First-principles data

* 2H-LaBr₂ (space group #194), 2D sheet, 2-layer: PBE+D3(BJ) density of states N(E) averaged over approximately EF ± 0.2 eV 1.450 states/eV per atom
* cubic ordered Ge₀.₁₂₅Sn₀.₈₇₅ (space group #215), neutral Ge interstitial (Geᵢ), 32-atom supercell: DFT (PBE) density of states N(E) averaged over approximately EF ± 0.4 eV 0.237 states/eV per atom
* trigonal FeCo₂Si₆ (101̄0) surface (space group #164), film thickness 9.8 Å: PET-OMat-S (machine-learned potential) E_surf 1.7 J m⁻²
* hexagonal ordered Sn₀.₅Si₀.₅C (space group #186), neutral missing Sn atom (V(Sn)), 32-atom supercell: DFT (PBEsol) (remark: doubtful: the moment doesn't fit the electron count, so bands are partly filled on this k-mesh) total spin moment ms of the cell 0.968 μ_B, largest atomic spin magnetic moment 0.333 μ_B
* Ti3In, (0001) film, about 7 Å thick, with Sn for the outermost In: DFT (PBEsol) net spin moment 0.5 μB/atom
* tetragonal Y₅Sc₃In₄N₁₂ (space group #119): MACE-MPA-0+D3(BJ) (machine-learned potential) aggregate shear-wave velocity VS 4.316 km s⁻¹, ΘD (elastic) 602.9 K
* Si2GeN4 (space group P21/m), (010) surface, 5.9 Å film: DFT (PBE) (remark: doubtful: it includes the strain energy of another functional's geometry) E_surf 2.3 J m⁻²
* orthorhombic TlPbI₃ (110) surface (space group #63), film thickness 17.5 Å: DFT (r2SCAN) calculated bandgap 2.7 eV; vs experimental value: bulk TlPbI3 (Cmcm): band gap 2.3 eV (indirect)
* KNaTaNbO6 (space group F-43m): DFT (PBE) volume per atom 13 Å³ per atom
* monoclinic ordered Ta₀.₅Nb₀.₅ (space group #11): PET-OMAD-S (machine-learned potential) E_form 0.0 eV per atom
* hexagonal ordered Ta₀.₅Nb₀.₅C (112̄0) surface (space group #187), film thickness 9.2 Å: DFT-LDA E_surf 2.6 J m⁻²
* LiAg2 (space group P-3m1), In substituting for Ag, 1 in 18: PET-OMat-S (machine-learned potential) substitution energy -0.3 eV
* trigonal Ga₆P₃As₂Sb (space group #156), neutral missing Ga atom (V(Ga)) (next to 1 As and 3 P), 36-atom supercell: DFT (PBE) (remark: doubtful) total spin moment ms of the cell 0.332 μ_B, largest atomic spin magnetic moment 0.039 μ_B
* orthorhombic Ga₂S₃ (100) surface (space group #44), film thickness 3.6 Å: PBEsol+D3 E_vac − E_VBM 6.1 eV
* orthorhombic Ga₂AsCl (100) surface (space group #31), film thickness 4.0 Å: DFT (r2SCAN) calculated smallest direct gap 1.691 eV
* triclinic ordered Ge₀.₅Si₄.₅C (space group #1), neutral missing C atom (V(C)) (site 1 of 2), 24-atom supercell: DFT (r2SCAN) average outward relaxation of the first-neighbor shell around the defect -0.265 Å, largest displacement magnitude among host-lattice atoms 1.814 Å
* LiAl (space group I41/amd), Ga substituting for Li, under -0.75% of biaxial strain in the (001) plane, 1 in 16: DFT-LDA (remark: doubtful: it includes the strain energy of another functional's geometry) substitution energy 0.7 eV
* monoclinic GeSi₃C₃Sn (space group #6): PET-OMAD-S (machine-learned potential) (remark: doubtful: it relaxed to a cell whose proportions differ from the given one's by over 8%) E_form 0.2 eV per atom
* rhombohedral MgO₂ (112̄0) surface (space group #166), film thickness 6.3 Å: DFT (PBE) calculated bandgap 2.4 eV; vs experimental value: MgO2 (Pa-3): optical gap 4.41 eV (nanostructure, UV-Vis absorption)
* orthorhombic Hf₃Ti₃Cr₂N₈ (space group #71): vdW-DF2 net spin moment 0.3 μB/atom
* Ge3Si3N8 (space group Pm): DFT (PBE) length of lattice vector a 7.867 Å, lattice constant b 3.014 Å, unit cell dimension c 7.896 Å, crystallographic density Dx 4.230 g cm⁻³, mean NN distance 1.771 Å, cell angle beta (conventional cell) 119.7 deg
* BaGe5 (space group Imma), (110) surface, 6.3 Å film: rSCAN vacuum work function 4.0 eV
* trigonal CsAu₃S₂ (space group #164): mBJ electron effective mass 0.50 m₀
* monoclinic Nb₆AsP₅ (space group #5), W replacing Nb (W(Nb)) (site 4 of 4), 1 in every 30 substituted: r2SCAN+D3(BJ) substitution energy 1.2 eV
* monoclinic NaLiCO₃ (space group #12): r2SCAN+D3(BJ) (remark: doubtful: it includes the strain energy of another functional's geometry) E_form -1.9 eV per atom
* TiMoN (space group I41md), (110) surface, 4.4 Å film: DFT-LDA vacuum work function 4.0 eV
* tetragonal Mn₂FeCoPd₂Ni₁₀ (space group #139): DFT (PBE) density of states N(E) averaged over approximately EF ± 0.4 eV 0.937 states/eV per atom, DOS spin polarization near EF -43.60 %, largest atomic spin magnetic moment 3.444 μ_B
* tetragonal LiPd₂BiO₄ (space group #129): SevenNet-0 (machine-learned potential) volume per atom 14 Å³ per atom; vs experimental value: volume 13.00 Å³/atom (diffraction)
* rhombohedral Ga₂Al₂SbAs₃ (space group #160): PET-MAD-S 1.6 (machine-learned potential) E_form -0.4 eV per atom
* LaRh3B2 (space group P6/mmm), neutral La-on-Rh antisite, 36-atom cell: DFT (PBE) density of states N(E) averaged over approximately EF ± 0.4 eV 0.413 states/eV per atom
* hexagonal BN (space group #187), 2D sheet, 2-layer: r2SCAN+rVV10 (remark: doubtful) E_vac − E_VBM 6.1 eV
* trigonal Hf₂ZrS₂Se₄ (space group #156), As replacing Se (As(Se)) (site 3 of 4), 1 in every 16 substituted: DFT (PBE) (remark: doubtful: it includes the strain energy of another functional's geometry) substitution energy 2.2 eV